Computed values

Q: What does r²SCAN+D3(BJ) give for the aluminum telluride AlTe [R-3m, No. 166] (-0.75% biaxial strain in the (0001) plane)?
A: The V/N is 31.0 Å^3/atom.

Task: estimate the rigid-ion Morse (force field) result for Ba2ZrSnO6 [Fm-3m] (at 6 GPa).
Answer: V/N 13.9 Å^3/atom

Task: estimate the SevenNet-l3i5 (machine-learned potential) result for the scandium palladium sulfide ScPd5S [P4/mmm, No. 123].
Answer: V/N 16.1 Å^3/atom

Task: estimate the HSE06 result for the yttrium bismuth oxide Y3Bi5O4 [C2, No. 5].
Answer: V/N 24.6 Å^3/atom

Task: estimate the SG4 result for In2AlP2As [I-4m2, No. 119] (at 3 GPa).
Answer: V/N 23.4 Å^3/atom

Task: estimate the MACE-MPA-0 (machine-learned potential) result for BaSrS2O8 [P-3m1].
Answer: V/N 17.7 Å^3/atom

Q: What does LDA give for NiAs-type AlAs [P63/mmc]?
A: The V/N is 17.6 Å^3/atom.
In the lab, AlAs (F-43m) shows a volume of 22.67 Å³/atom (diffraction).

Task: estimate the PBEsol result for LaIr2B2N [I4/mmm, No. 139] (+1.6% uniaxial strain along [001]).
Answer: V/N 12.6 Å^3/atom

Q: What does HSE06 give for Sc2ZrTe4 [Cmmm]?
A: The V/N is 27.7 Å^3/atom.

Task: estimate the PBEsol result for Hg2Cd2Se2TeS [P1, No. 1].
Answer: V/N 28.9 Å^3/atom

Q: What does r2SCAN give for K2Au2Se3S [Amm2]?
A: The V/N is 27.2 Å^3/atom.

Task: estimate the r²SCAN+SOC result for Nb2W3C2N3 [P3m1, No. 156].
Answer: V/N 10.6 Å^3/atom

Q: What does r²SCAN+D3(BJ) give for rhombohedral Sb2Te3 (+1.6% uniaxial strain along [1-100])?
A: The V/N is 32.9 Å^3/atom.
In experiments on unstrained Sb2Te3 (R-3m), the volume is 31.97 Å³/atom (302 K, diffraction).

Q: What does PBEsol give for the copper iron antimonide CuFeSb [P4/nmm, No. 129]?
A: The V/N is 15.3 Å^3/atom.

Task: estimate the PBEsol+D3(BJ) result for Al3PAs2 [I-4m2, No. 119] (at 2 GPa).
Answer: V/N 21.1 Å^3/atom

Q: What does PET-OMAD-S (machine-learned potential) give for Y2C3N6 [C2/m] (-1.5% biaxial strain in the (001) plane)?
A: The V/N is 12.2 Å^3/atom.

Task: estimate the PET-OMAD-S+D3(BJ) (machine-learned potential) result for 1T-HfSe2 [P-3m1].
Answer: V/N 22.5 Å^3/atom

Q: What does PET-OMAD-S (machine-learned potential) give for In4BiSb2Se [I-42m, No. 121] (+1% biaxial strain in the (100) plane)?
A: The V/N is 34.9 Å^3/atom.

Q: What does SevenNet-l3i5 (machine-learned potential) give for MnSnAl [P42/mmc]?
A: The V/N is 18.4 Å^3/atom.

Task: estimate the rMS-RPBEl result for the calcium aluminum carbide Ca2AlC4 [I4/mmm, No. 139].
Answer: V/N 14.7 Å^3/atom

Task: estimate the PBEsol result for the Sr-Ca-Pt compound SrCa3Pt [Pm-3m, No. 221].
Answer: V/N 35.9 Å^3/atom

Q: What does PBEsol give for the Nb-Pd-Cu compound NbPdCu4 [F-43m, No. 216]?
A: The V/N is 12.7 Å^3/atom.

Q: What does PBEsol give for the Y-Zn-In compound Y2Zn6In [P-3m1, No. 164]?
A: The V/N is 18.1 Å^3/atom.

Task: estimate the PBEsol result for Na8SeS3 [Pm-3m, No. 221].
Answer: V/N 23.5 Å^3/atom